First-principles data

r2SCAN run on Al2 Ge2 Nb1 Ti1 (Amm2) finished: heat of formation = -0.40 eV atom⁻¹
r2SCAN run on Fe6AlB2 (Immm) finished: heat of formation = -0.15 eV atom⁻¹
HSE06 run on Aurivillius-phase strontium bismuth titanate (Cmc21) finished: heat of formation = -2.36 eV atom⁻¹
r2SCAN run on Fe3 Ga1 N1 (R-3m) finished: heat of formation = -0.09 eV atom⁻¹
HSE06 run on B2AsP (P-4m2) finished: heat of formation = -0.28 eV atom⁻¹
PBEsol run on ScMoSi (P-62m) finished: heat of formation = -0.54 eV atom⁻¹
r²SCAN+rVV10 run on F4 Li2 Mg1 (P4122) finished: heat of formation = -3.47 eV atom⁻¹
r2SCAN run on spinel MnCr2S4 (Fd-3m) finished: heat of formation = -1.12 eV atom⁻¹
r2SCAN run on EuGe2-type calcium disilicide finished: heat of formation = -0.41 eV atom⁻¹ [experimental value: CaSi2 (R-3m): formation enthalpy = -113 kJ/mol (give or take 0.017, at 298 K, from vapour pressures by Knudsen effusion)]
HSE06+D3 run on antimony trisulfide (Sb2S3) (Fd-3m) finished: heat of formation = -0.13 eV atom⁻¹ [experimental value: Sb2S3 (Pnma): formation enthalpy = -157.7 kJ/mol (298 K)]
r2SCAN run on Hf3Ge2 (P4/mbm) finished: heat of formation = -0.77 eV atom⁻¹
r2SCAN run on cubic BaNbO3 finished: heat of formation = -3.12 eV atom⁻¹
HSE06 run on tetragonal copper chromite (I41/amd) finished: heat of formation = -1.89 eV atom⁻¹ [experimental value: formation enthalpy = -1293.3 kJ/mol (tetragonal, 298 K)]
r2SCAN run on C4 Nb5 Ti1 (C2/m) finished: heat of formation = -0.66 eV atom⁻¹
r2SCAN run on Ca1 Ge1 O5 Pb1 (C2/c) finished: heat of formation = -1.94 eV atom⁻¹
r²SCAN+rVV10 run on Cu1 Sb3 Ti2 (P-4m2) finished: heat of formation = -0.35 eV atom⁻¹
PBEsol run on Ca1 N3 Ti2 (P-3m1) finished: heat of formation = -1.66 eV atom⁻¹
r²SCAN+rVV10 run on kesterite CZTSe finished: heat of formation = -0.46 eV atom⁻¹ [experimental value: formation enthalpy = -392 kJ/mol (calorimetry of direct synthesis from the elements)]
r2SCAN run on Cu4 Se3 Tl1 (P4/mmm) finished: heat of formation = -0.24 eV atom⁻¹
r2SCAN run on O2 Sb1 Tb2 (I4/mmm) finished: heat of formation = -3.00 eV atom⁻¹
r2SCAN run on Pt2 Sc5 (C2/c) finished: heat of formation = -0.86 eV atom⁻¹
r²SCAN+rVV10 run on BaNd2S4 (Pnma) finished: heat of formation = -2.46 eV atom⁻¹
r2SCAN run on O12 V1 Y6 (R-3) finished: heat of formation = -3.49 eV atom⁻¹
r2SCAN run on Ac1 Bi1 (Fm-3m) finished: heat of formation = -1.30 eV atom⁻¹
HSE06 run on F1 Na3 Te1 (Pm-3m) finished: heat of formation = -1.75 eV atom⁻¹
r2SCAN run on Ca4 O5 Zn1 (C2/m) finished: heat of formation = -2.85 eV atom⁻¹
r2SCAN run on K2 Li1 O4 V1 (C2/m) finished: heat of formation = -2.45 eV atom⁻¹
r²SCAN+rVV10 run on As1 Hg1 O3 (P-31m) finished: heat of formation = -1.09 eV atom⁻¹
r2SCAN run on Ni1 Pr2 Sn6 (Amm2) finished: heat of formation = -0.55 eV atom⁻¹
r2SCAN run on Ba4 Bi2 O1 (I4mm) finished: heat of formation = -1.71 eV atom⁻¹
r2SCAN run on C2 Hf4 Si1 (Cmcm) finished: heat of formation = -0.90 eV atom⁻¹
r²SCAN+rVV10 run on As6 Sn2 Sr5 (Pbam) finished: heat of formation = -1.10 eV atom⁻¹